We ran optB88-vdW on Ru2PtNi in Pmmm, no. 47 and found that its volume is 13.7 Å³ per atom.
In the lab, unstrained SiC (4H, P63mc) shows a band gap of 3.26 eV (300 K). When 4H-SiC (-1% biaxial strain in the (0001) plane) is calculated with r2SCAN, the calculated widest gap near the Fermi level is 2.530 eV and the calculated gap between filled and empty levels is 2.530 eV.
When the (11-20) surface plane of ordered Ga0.75Al0.25As in P3m1, no. 156 (slab thickness = 6.0 Å) is calculated with PET-OMAD-S (machine-learned potential), the surface energy is 0.64 J/m².
We ran PBE on ordered CuBr0.5Cl0.5 in Cm, no. 8 and found that its volume is 21.7 Å³ per atom.
Experimentally, InGaS3 (P61) has a band gap of 2.73 eV (imaging spectroscopic ellipsometry). We ran PBEsol on InGaS3 in R3c, no. 161 and found that its calculated band gap is 0.36 eV.
We ran r2SCAN on the (11-20) surface plane of ordered Cd0.5Mg0.5Te in P3m1, no. 156 (slab thickness = 9.1 Å) and found that its ionization potential is 5.93 eV.
We ran r2SCAN on the (11-20) surface of CdZnS2 in R3m (5.9 Å film) and found that its mean distance to the nearest neighbour is 2.334 Å, its distance between the film's outermost nuclei is 4.421 Å and its shortest distance between two atoms is 2.253 Å.
We ran PBEsol on the neutral O vacancy (V_O) (4-fold site) in ScBiO2S in P-6m2, no. 187 (pure-element reservoirs, 30-atom supercell) and found that its defect formation energy is 3.43 eV.